Calculated properties

We ran PET-OMAD-S (machine-learned potential) on CuHf2Ru in Fm-3m, cubic (uniaxially strained by -0.8% along [110]) and found that its mean atomic volume is 16.6 Å³/atom.

We ran PBEsol on α-V2O5 in Pmmn (+1.5% uniaxial strain along [010]) (remark: without LO-TO splitting) and found that its highest Γ-point phonon frequency is 1021 cm⁻¹. When unstrained V2O5 (Pmmn) is measured, the highest zone-centre phonon is 992 cm⁻¹ (Raman spectroscopy).

When GeS2Se2Sn in Pm, monoclinic (in the HfSnS2Se2 lattice) is calculated with HSE06, the calculated E_gap is 1.16 eV.

We ran r²SCAN on AgBr2Cl4Na2Tl in P1, triclinic and found that its ΔE_f is -1.27 eV per atom.

When Al4AsN2P in P3m1, trigonal (in the Ga4N2PAs lattice) is calculated with PET-OMat-S (machine-learned potential) (remark: without LO-TO splitting), the highest Γ-point phonon frequency is 662 cm⁻¹.

When MoPtS2Te2 in P3m1, trigonal is calculated with LDA, the net magnetic moment μ is 0.07 μ_B/atom.

We ran PBEsol on CdCu2GeS3Se in P1, triclinic and found that its Voigt–Reuss–Hill shear modulus is 27.94 GPa, its Hill Young's modulus E_H is 74.60 GPa, its highest zone-center phonon frequency of the computed cell is 343.3 cm⁻¹, its energy of mixing ΔE_mix (reference states: Cu2CdGeSe4 and Cu2CdGeS4, both in space group I-4) is 3.188 meV per atom, its ν_H is 0.335 and its longitudinal wave speed c_L in a polycrystal is 4.740 km s⁻¹.

We ran PBEsol on Cl4CsInRb2 in P2/m, monoclinic and found that its CBM effective mass is 0.66 m_0.

When Au2IrRu in I-4m2, tetragonal is calculated with SevenNet-0 (machine-learned potential) (remark: without LO-TO splitting), the highest Γ-point phonon frequency is 141 cm⁻¹.

When AgGaHg2Se4 in I-42m, tetragonal (in the AgCd2GaSe4 lattice) is calculated with r²SCAN (remark: doubtful: the gap is so narrow that the bands may be crossed or inverted), the calculated E_gap is 0.04 eV.

We ran r²SCAN on N4NbTi2Zr in Pmm2, orthorhombic (in the HfZrTi2N4 lattice) and found that its calculated E_gap is 0.00 eV.

We ran PET-MAD-S 1.6 (machine-learned potential) on InSeS in P21/c and found that its B_0 is 33 GPa.